We ran optB88-vdW on cubic PbGe (F-43m) and found that its calculated band gap is 0.00 eV.
When tetragonal Hf2TiC3 (I4/mmm) is calculated with rSCAN, the DOS within ~0.2 eV of EF is 0.123 states/eV per atom.
We ran GGA-PBE on marcasite-type RuAs2 (Pnnm) and found that its a is 5.485 Å, its cell parameter along the b axis is 6.241 Å, its unit-cell parameter c is 3.010 Å, its ρ is 8.086 g/cm3, its average nearest-neighbor distance is 2.465 Å and its d_min(Ru–first shell) is 2.465 Å. In the lab, it shows a = 5.428, b = 6.183, c = 2.969 Å (diffraction, on the paper's own axes) and a density of 8.364 g/cm³ (loellingite, 298 K).
We ran r²SCAN on cubic titanium orthosilicate (F-43m) (pressure: 2 GPa) (remark: doubtful) and found that its hole effective mass mh* harmonically averaged over directions is 1.655 m0.